| crystal | space group | system | functional | result | expt. |
|---|---|---|---|---|---|
| Sn4SbP2 | R-3m | (10-11) surface, 7.0 Å film | r2SCAN meta-GGA | work function Φ 4.65 eV | - |
| WNi$_4$ | I4/m, #87 | - | r2SCAN meta-GGA | mean atomic volume 11.4 Å³ per atom | volume 11.67 Å³/atom (diffraction) |